Calculated properties

With MACE-MPA-0 (machine-learned potential), we obtain for wurtzite BP (P63mc) a GH of 101.7 GPa, a Hill Young's modulus EH of 247.4 GPa, an elastic constant C11 of 298.4 GPa, an elastic constant C12 of 93.84 GPa, an elastic constant C13 of 42.86 GPa and an elastic constant C33 of 354.8 GPa. In the lab, BP (F-43m) shows a shear modulus of 157 GPa (polycrystal, derived from nanoindentation modulus and X-ray bulk modulus) and a Young's modulus of 324 GPa.
With MACE-MPA-0 (machine-learned potential), we obtain for In₆PAs₅ (P3m1, no. 156) a GH of 21.68 GPa, a Hill Young's modulus EH of 57.52 GPa, an elastic constant C11 of 90.88 GPa, an elastic constant C12 of 40.54 GPa, an elastic constant C13 of 34.06 GPa and an elastic constant C33 of 97.71 GPa.
With CHGNet 0.3.0 (machine-learned potential), we obtain for wurtzite zinc telluride (P6₃mc, no. 186) a GH of 3.43 GPa, a Hill Young's modulus EH of 10.08 GPa, an elastic constant C11 of 64.86 GPa, an elastic constant C12 of 53.45 GPa, an elastic constant C13 of 51.01 GPa and an elastic constant C33 of 70.87 GPa. Measurements on ZnTe (F-43m) find a shear modulus of 23.5 GPa and a Young's modulus of 61.1 GPa.
Calculations on ordered W₀.₅Mo₀.₅ (Cmmm, no. 65) with EAM (force field) yield a GH of 140.0 GPa, a Hill Young's modulus EH of 362.2 GPa, a ν_VRH of 0.293, a longitudinal sound velocity vl (polycrystalline) of 5.715 km/s, a polycrystalline shear wave velocity of 3.091 km/s and a Debye temperature from elastic constants of 408.9 K.